## La2CeO5 in Pbam
the RPA on formation and cohesion (on PBEsol's orbitals) results
ΔEf^RPA: -3.57 eV/atom

## intermetallic Tb6IrGa in No. 23
r²SCAN results
remark: 4f levels left out
theoretical energy band gap: 0.00 eV

## zirconium manganese antimonide (Zr5MnSb3) in No. 189
r²SCAN results
E_f: -0.66 eV/atom

## inverse spinel cadmium orthostannate in No. 74
r²SCAN results
ρ_calc: 6.91 g/cm³
decomposition energy (negative if stable): 28 meV/atom
cohesion energy: 3.92 eV/atom

## Cu2GeS3 in P31
r²SCAN results
mean atomic volume: 18.3 Å³ per atom

## thallium triborate in No. 15
r2SCAN+rVV10 results
E_f: -2.37 eV/atom

## B2 barium selenide
HSEsol results
magnetization M: 0.00 μB/atom

## KHgCl3 in Pm-3m
HSEsol results
theoretical smallest direct gap: 2.19 eV
theoretical band gap including spin-orbit coupling: 0.31 eV
ρ_calc: 4.06 g/cm³
decomposition energy (negative if stable): 69 meV/atom

## barium copper scandium sulfide (BaCuScS3) in No. 63
HSE results
theoretical smallest direct gap: 2.04 eV
ρ_calc: 4.43 g/cm³
decomposition energy (negative if stable): -60 meV/atom
expt.: band gap 2.06 eV (powder, diffuse reflection spectroscopy)

## EuBiS2F in No. 129
r²SCAN results
E_f: -1.99 eV/atom

## CrVTe2I in No. 62
r2SCAN+rVV10 results
E_f: -0.58 eV/atom

## intermetallic Nd3Tl4 in No. 148
GGA-PBE results
remark: 4f moments left out
magnetization M: 0.00 μB/atom

## tungsten cobalt boride (WCo3B2) in No. 191
r²SCAN results
mean atomic volume: 9.4 Å³ per atom

## PbCuSeF in P4/nmm
DD-r2SCANH with spin-orbit coupling results
offset of the lowest direct gap above the band gap computed with DD-r²SCANH: 0.32 eV

## LiScSnO4 in Imma
HSE results
theoretical energy band gap: 4.64 eV

## intermetallic Rh3CuBe2 in No. 123
r²SCAN results
bulk modulus: 219 GPa

## AgCo2SeCl3 in No. 17, transition: Néel
r2SCAN fit to orders results
Weiss constant from a fit to ordered spin states: -209 K
spin-wave bandwidth from exchange constants fitted to magnetic orderings: 44 meV
magnon velocity vm by energy-mapping analysis: 9.6 km s⁻¹

## thallous nitrate in No. 62
r2SCAN+rVV10 results
ρ_calc: 5.60 g/cm³
decomposition energy (negative if stable): 22 meV/atom
cohesion energy: 3.76 eV/atom
expt.: TlNO3 (γ, orthorhombic, Pnma): density 5.556 g/cm³ (295 K)

## NaZnP in F-43m
GGA-PBE results
E_f: -0.27 eV/atom

## B1 scandium mononitride
derived from r2SCAN and from the RPA on formation and cohesion (on PBE's orbitals) results
shift in formation energy E_f due to the RPA correction: 0.11 eV/atom

## Fr9Mn2O2F9 in No. 63
r2SCAN+U results
mean atomic volume: 25.6 Å³ per atom

## Au2PbP2 in Cmcm
r2SCAN+rVV10 results
ρ_calc: 10.57 g/cm³
decomposition energy (negative if stable): -39 meV/atom
cohesion energy: 3.72 eV/atom
electronic DOS g(EF): 0.34 per eV per atom

## KNbSe3 in Cmc21
HSE results
theoretical smallest direct gap: 0.19 eV

## yttrium chromium arsenide (YCrAs2) in No. 166
GGA-PBE results
E_f: -0.78 eV/atom